Computed values

Formula	Space group	Case	Method	Remark	Result	measured
SnCdO₂	Pmm2	-	SCAN+rVV10	-	directional harmonic mean hole mass ⟨1/mh*⟩⁻¹ 0.287 m_0	-
ordered Hf₀.₇₅Zr₀.₂₅O₂	P-4m2	ε_biax = -2% in the (001) plane	vdW-DF-C09	doubtful	directional harmonic mean hole mass ⟨1/mh*⟩⁻¹ 1.150 m_0	-
delafossite CuGaO2	R-3m	-	PBEsol+D3	doubtful	directional harmonic mean hole mass ⟨1/mh*⟩⁻¹ 0.992 m_0	-
In₂Ti₅	C2/m	-	TM	-	near-Fermi-level density of states (DOS, window half-width ≈ 0.2 eV) 0.988 states/eV per atom	-
H₈P₂ClF	F-43m	-	DFT-PBEsol	doubtful	directional harmonic mean hole mass ⟨1/mh*⟩⁻¹ 1.284 m_0	-
ordered La₂Ru₂Al₀.₅Ga₀.₅	C2	ε_biax = +2.4% in the (100) plane	DFT-r2SCAN	-	near-Fermi-level density of states (DOS, window half-width ≈ 0.2 eV) 0.421 states/eV per atom; strain-induced change in total energy 7.327 meV per atom; mean in-plane normal stress in the tension-positive convention 2.268 GPa	-
TiNi5	Cmmm	-	TM	-	calculated E_gap 0.00 eV	-
PdNb₂S₄	C2/m	-	optB86b-vdW	-	near-Fermi-level density of states (DOS, window half-width ≈ 0.2 eV) 0.539 states/eV per atom	-
GaRh₄Mg₃	P4/mmm	-	DFT-HSE06	doubtful	near-Fermi-level density of states (DOS, window half-width ≈ 0.2 eV) 0.306 states/eV per atom	-
SnRhSc	Pnma	-	DFT-PBEsol	-	atomic volume 18.9 Å3/atom	-
ordered SnWS₁.₅Se₂.₅	P3m1	-	DFT-HSE06	doubtful: it includes the strain energy of another functional's geometry	heat of formation -0.26 eV atom⁻¹	-
H₈N₂ClF	F-43m	-	PET-MAD-S 1.6+D3(BJ) (machine-learned potential)	-	heat of formation -0.76 eV atom⁻¹	-
ordered Sc₃Mg₀.₅Zn₀.₅O	Fm-3m	ε_biax = +1.6% in the (110) plane	HSEsol	-	near-Fermi-level density of states (DOS, window half-width ≈ 0.2 eV) 0.407 states/eV per atom; strain-induced change in total energy 6.344 meV per atom; mean in-plane normal stress in the tension-positive convention 3.670 GPa	-
Mo2Cr2C3	C2/m	+0.75% uniaxial strain along [010]	SevenNet-l3i5 (machine-learned potential)	-	strain-induced change in total energy 0.322 meV per atom; uniaxial tensile stress (negative in compression) 1.225 GPa	-
Cu₂GdO₄	I4₁/a	-	DFT-r2SCAN	-	magnetic moment per atom 1.14 Bohr magnetons per atom	-
SnHgAu₂SSe₃	Cm	-	DFT-HSE06	doubtful: the gap is so narrow that the bands may be inverted	conduction-band effective mass 0.08 m_0	-
ZrS (zirconium monosulfide)	P4/nmm	uniaxial strain ∥ [100]: -2%	DFT-PBEsol	-	atomic volume 17.2 Å3/atom	unstrained ZrS (P4/nmm): volume = 19.88 Å³/atom (diffraction)
AuMo₃	Pm-3n	-	vdW-DF2	-	heat of formation 0.23 eV atom⁻¹	-
CSe2	P42/mnm	at 4 GPa	HSE06+D3	-	(V − V0)/V0 -34.08 %	-
ordered Mg₀.₅Zn₀.₅Se₀.₇₅Te₀.₂₅	P3m1	-	BEEF-vdW	-	conduction-band effective mass 0.13 m_0	-
FeAcKH₆	P3m1	-	DFT-PBEsol	-	heat of formation -0.36 eV atom⁻¹	-
Cu₂ScHfSi₂	P2₁/m	ε_biax = +1.2% in the (100) plane	DFT-r2SCAN	-	near-Fermi-level density of states (DOS, window half-width ≈ 0.4 eV) 0.413 states/eV per atom; strain-induced change in total energy 3.933 meV per atom; mean in-plane normal stress in the tension-positive convention 3.494 GPa	-
L12 Pd₃Ti	-	uniaxial strain ∥ [111]: -3.6%	DFT-r2SCAN	-	unit-cell parameter a 3.879 Å; calculated density 10.46 g/cm³; nearest-neighbor distance averaged over all atoms 2.700 Å; d_min(Ti–first shell) 2.700 Å; distance from Ti to its farthest first-shell neighbor 2.785 Å; average transverse strain 1.040 %	unstrained Pd3Ti (Pm-3m): a = 3.82 Å (diffraction)
Na₂CsAs	R-3m	-	PBEsol+D3	-	Hill shear modulus 11.73 GPa; Young's modulus (Voigt–Reuss–Hill average) 27.64 GPa; c11 50.01 GPa; c12 11.39 GPa; c13 4.21 GPa	-